Crystal & Space group & Case & Functional & Result & measured \\
\hline
O3-NaRhO$_2$ & R-3m & - & PBEsol & softest optical mode frequency at q = 0 (negative if unstable) 174.7 cm^-1; mean electronic dielectric constant ε$_∞$ 6.763; mean long-wavelength refractive index 2.601 & - \\
Sn$_2$S$_3$Te & P3m1 & -1.2% biaxial strain in the (0001) plane & PBE+D3(BJ) & strain along the (0001) plane normal 1.063 % & - \\
Mg$_5$S$_4$Te & I4/m & - & PBE0@PBE & calculated direct gap E$_g$,dir 3.762 eV & - \\
strontium hafnium titanium oxide (Sr$_2$HfTiO$_6$) & Pmm2 & - & SevenNet-l3i5 (machine-learned potential) & mean atomic volume 13.4 Å^3/atom & - \\
BiSbSeTe2 & - & sheet, +4.5% uniaxial strain in its plane, at right angles to a shortest lattice vector & PBEsol & conduction band minimum below the vacuum level 4.83 eV & - \\
rock-salt PbTe & Fm-3m & - & PBEsol & Poisson's ratio (Voigt–Reuss–Hill average) 0.247; polycrystalline longitudinal sound velocity 3.131 km/s; polycrystalline shear wave velocity 1.814 km/s; elastic Debye temperature θ$_D$ 186.0 K & Poisson's ratio = 0.26, longitudinal speed of sound = 2910 m/s (rock-salt, ultrasonic), transverse speed of sound = 1.559 km/s, Debye temperature = 130 K (rock salt, 300 K) \\
lead bismuth niobium oxide (Pb$_2$BiNbO$_6$) & I4/m & - & SevenNet-l3i5 (machine-learned potential) & softest optical mode frequency at q = 0 (negative if unstable) -122.7 cm^-1 & - \\
manganese selenide (MnSe) & R-3m & - & PET-OMat-S (machine-learned potential) & mean atomic volume 19.9 Å^3/atom & MnSe (P63mc): volume = 24.70 Å³/atom (diffraction) \\
PtCuSn$_2$ intermetallic & P-3m1 & +0.8% biaxial strain in the (0001) plane & PBEsol & strain along the (0001) plane normal -0.646 % & - \\
strontium iron oxide (Sr$_4$Fe$_4$O$_{11}$) & Cmmm & -1% uniaxial strain along [001] & r2SCAN & net spin moment 0.92 μ_B/atom & - \\
berndtite (SnS$_2$) & P-3m1 & +2% uniaxial strain along [1-100] & GW (G0W0@PBE) & calculated electronic band gap 1.88 eV & unstrained SnS2 (P-3m1): band gap = 2.31 eV \\
tungsten phosphide (WP) & P-6m2 & - & PBEsol & density of states within about 0.2 eV of the Fermi energy 0.381 states/eV per atom; mean carrier speed at the Fermi energy 6.844 10⁵ m/s & - \\
Ta3W2Pt5 & P4/mmm & -2.25% biaxial strain in the (001) plane, other dimensions held & PBE+rVV10L & density of states within about 0.2 eV of the Fermi energy 0.681 states/eV per atom; ΔE vs. the undeformed cell 33.65 meV/atom; average of the two in-plane principal stresses (tension taken as positive) -15.66 GPa & - \\
WMoIrPt intermetallic & Pmm2 & - & MACE-MPA-0 (machine-learned potential) & compression modulus 326 GPa & - \\
Fe$_2$Pt$_3$Ni intermetallic & P2/m & - & PBE & net spin moment 1.30 μ_B/atom & - \\
zirconium tin sulfide (ZrSn$_4$S$_{10}$) & P-3m1 & -1.6% biaxial strain in the (0001) plane & PET-OMat-S+D3(BJ) (machine-learned potential) & ΔE vs. the undeformed cell 6.093 meV/atom; average of the two in-plane principal stresses (tension taken as positive) -2.736 GPa & - \\